DFT results

* Ba₂TiAsO₂ (P4/mmm): a learned potential, which relaxed it where DFT didn't MLIP-relaxed volume 19.78 Å^3/atom, formation energy of the structure optimised solely with a machine-learnt potential -2.268 eV per atom, energy above hull (E_hull) from relaxation with only a machine learning interatomic potential 174 meV atom⁻¹
* GdRe4GeSi (P2/m): r2SCAN meta-GGA magnetic moment 0.00 Bohr magnetons per atom
* V₂GaC (P6₃/mmc): r2SCAN meta-GGA bulk elastic modulus 189 GPa
* Fe₂Cr₄TeS₇ (R3m): r2SCAN meta-GGA average volume per atom 18.4 Å^3/atom
* GdCu₂ (Imma): r2SCAN meta-GGA average volume per atom 17.9 Å^3/atom
* EuBi₂O₄Cl (P4/mmm): r2SCAN+rVV10 crystallographic density Dx 8.29 g/cm3, decomposition energy (negative if stable) -100 meV atom⁻¹, atomisation energy per atom 4.62 eV per atom
* RhSbSe (P2₁3): r2SCAN+rVV10 ΔEf -0.65 eV per atom
* PbCO₃ (R3m): HSE06 hybrid DFT calculated electronic band gap 4.90 eV; vs experiment: PbCO3 (Pnma): band gap 4.4 eV
* D88 Zr₅Si₃: DFT (PBE) crystallographic density Dx 5.81 g/cm3, decomposition energy (negative if stable) 24 meV atom⁻¹, atomisation energy per atom 6.41 eV per atom, density of states at the Fermi energy 0.41 per eV per atom; vs experiment: density 6.01 g/cm³ (impurity-stabilised (C, N, B or O))
* LiBe4Zn (F-43m): r2SCAN meta-GGA crystallographic density Dx 3.11 g/cm3, decomposition energy (negative if stable) 46 meV atom⁻¹, atomisation energy per atom 3.07 eV per atom, density of states at the Fermi energy 0.26 per eV per atom
* ThPt2Cu (P63/mmc): r2SCAN meta-GGA calculated electronic band gap 0.00 eV
* PbMnO₃ (P6₃mc): r2SCAN meta-GGA crystallographic density Dx 7.54 g/cm3, decomposition energy (negative if stable) 79 meV atom⁻¹, atomisation energy per atom 4.60 eV per atom
* AcPdSb (F4̄3m): r2SCAN meta-GGA magnetic moment 0.00 Bohr magnetons per atom
* K₂PdCl₆ (P4/mnc): DFT (PBE) ΔEf -1.20 eV per atom; vs experiment: K2PdCl6 (Fm-3m): formation enthalpy -1188 kJ/mol (298 K)
* EuRhH3 (Pm-3m): r2SCAN meta-GGA average volume per atom 10.3 Å^3/atom
* Pb₂PtI₆ (P2₁/c), NSP calculation: r2SCAN+rVV10 calculated smallest direct gap 1.71 eV
* hexagonal perovskite RbMgH3 (P63/mmc): G0W0 with the Bethe-Salpeter equation (from r2SCAN) (remark: estimated for the indirect exciton, with the direct one at 5.13 eV) calculated optical gap E_opt from G_0W_0 plus the Bethe-Salpeter equation 4.80 eV
* LuHfSbO₆ (P2/c): r2SCANh ΔEf -3.01 eV per atom
* PmMg14SnBi9 (P-1), compare: mixture: DFT-LDA (remark: 4f levels left out) calculated LDA band gap 0.00 eV
* Sc₃CoC₄H (Immm), wavelength: 633, thickness: 10: r2SCAN meta-GGA C* value in CIELAB colour space 7, solar absorption efficiency of a flat surface 54 %, visible light transmittance of a 10 nm thick film 37 %, hyperbolic bandwidth 0.09 eV
* LaV₂Ru₂Cu (Cmcm): r2SCAN+rVV10 magnetic moment 0.00 Bohr magnetons per atom
* Rb₃Fe₂Cl₉ (P3̄m1): r2SCAN+U magnetic moment 0.00 Bohr magnetons per atom
* CoRuF₆ (R3̄): r2SCAN+U interstitial lithium storage capacity 95 mAh/g, average Li insertion potential 3.51 V
* KAgNi₂F₆ (P4/mmm): r2SCAN+U magnetic moment 0.00 Bohr magnetons per atom
* CsRbS (P6₃/mmc): r2SCAN meta-GGA magnetic moment 0.00 Bohr magnetons per atom
* Y₃Co₂Ni₇ (R3̄m): r2SCAN meta-GGA magnetic moment 0.38 Bohr magnetons per atom
* ordered CeSb₀.₅P₀.₅ (R3̄m): DFT (PBE) highest magnetic moment on any atom 0.67 Bohr magnetons, saturation magnetization 0.15 T, Fermi-level spin polarization magnitude 75 %, energetic preference for ferromagnetism over the lowest-lying alternative ordering 0.0 meV per magnetic atom
* KFePdF₆ (Pmna): r2SCANh ΔEf -2.43 eV per atom
* InSb₂S₄Cl (C2/m): HSE06 hybrid DFT calculated smallest direct gap 2.25 eV; vs experiment: band gap 1.8 eV (UV-vis diffuse reflectance)
* cubic TlMnCl₃: r2SCAN meta-GGA magnetic moment 0.00 Bohr magnetons per atom
* NiSeI (P3m1): r2SCAN+rVV10 magnetic moment 0.36 Bohr magnetons per atom
* Mn3Fe4Co (R-3m): r2SCAN meta-GGA magnetic moment 3.03 Bohr magnetons per atom